Calculated properties

Within DFT-r2SCAN, SrAl4O7 (C2/c, No. 15) is found to have a mean Sr Bader volume of 17.7 Å^3, a mean Al Bader volume of 3.5 Å^3 and a mean O Bader volume of 17.9 Å^3.
Within DFT-r2SCAN, AgZnAl (P3m1) is found to have a number of 4d electrons per silver atom in filled states of 9.8, a silver 4d band centre (filled states only, Fermi level at zero) of -5.58 eV, a number of 3d electrons per zinc atom in filled states of 10, a zinc 3d band centre (filled states only, Fermi level at zero) of -7.83 eV, a number of 3p electrons per aluminum atom in filled states of 2.6 and an aluminum 3p band centre (filled states only, Fermi level at zero) of -4.21 eV.
Within r²SCAN+U shifted to the HSE06 gap, AgBiNiF6 (P-31c, No. 163) is found to have a static index of refraction (electronic only) of 1.66, a high-frequency dielectric constant of 2.77, a real refractive index (589 nm) of 1.69, an optical anisotropy Δn in the long-wavelength limit of 0.055, a birefringence at 589 nm of 0.056 and an Abbe number of 39.
SrTe2F10 (C2/c, No. 15) was studied in r²SCAN+rVV10, where its bulk modulus K equals 38 GPa.
SbAt3Br2Cl6 (P-1, No. 2) was studied in r²SCAN+rVV10, where its normalized first moment of the occupied Br 4p projected density of states about the VBM equals -2.09 eV, its number of 3p electrons per chlorine atom in filled states equals 5.4 and its normalized first moment of the occupied Cl 3p projected density of states about the VBM equals -2.92 eV.
Within DFT-r2SCAN, Li2AgNbS4 (Pmn21, No. 31) is found to have a r2SCAN band gap without spin-orbit coupling of 2.19 eV.
Within r²SCAN+rVV10, AsSeI (P21/c) is found to have a shear modulus G of 9.1 GPa, an E of 22.7 GPa, a Poisson's coefficient ν of 0.25, a density of 5.18 g/cm³, a bulk modulus (K) of 14.0 GPa and a universal anisotropy index (5G_V/G_R + K_V/K_R − 6) of 1.5.
Within DFT-r2SCAN, Ba5Pd2In (I4/mcm, No. 140) is found to have an atomic volume of 39 Å3/atom.
Within DFT-r2SCAN, CsCl-type YTl (Pm-3m) is found to have an atomic volume of 27 Å3/atom. In the lab, it shows a volume of 26.39 Å³/atom (diffraction).
Within DFT-r2SCAN, BaAlF5 (P212121, No. 19) is found to have a bulk modulus K of 46 GPa.
Within DFT-r2SCAN, LaY2Pt2 (P4/mbm, No. 127) is found to have a Fermi-level density of states of 0.93 per eV per atom.
Within r²SCAN+rVV10, Ba3Pd2Sb4 (C2/m) is found to have a N(E_F) including spin-orbit coupling of 0.40 per eV per atom.